DFT results

In the lab, undoped CaF2 (Fm-3m) shows a band gap of 12.0 eV. With PBE+rVV10L, we obtain for a neutral vacant F site in cubic calcium difluoride (24-site supercell) a calculated largest energy gap near the Fermi level of 5.393 eV and a calculated occupied-unoccupied gap of 0.628 eV.
In the lab, undoped CdCr2Se4 (spinel, Fd-3m) shows a band gap of 1.32 eV. Calculations on a neutral Cd-on-Cr antisite defect in spinel cadmium selenochromite (No. 227) (28-site supercell) with HSE06 yield a calculated largest energy gap near the Fermi level of 0.749 eV, a calculated occupied-unoccupied gap of 0.000 eV, a total spin moment per cell of 20 μB and a maximum spin magnetic moment on a single atom of 3.181 μB.
With r2SCAN, we obtain for ordered Cd0.5Zn0.5O (No. 160) a calculated largest energy gap near the Fermi level of 0.345 eV and a calculated occupied-unoccupied gap of 0.345 eV.
Calculations on a N atom occupying an O lattice site (site 2 of 4) in ordered Hf0.25Zr0.75O2 (No. 115) (6.25% N doping) with PBEsol yield a calculated largest energy gap near the Fermi level of 2.928 eV and a calculated occupied-unoccupied gap of 0.000 eV.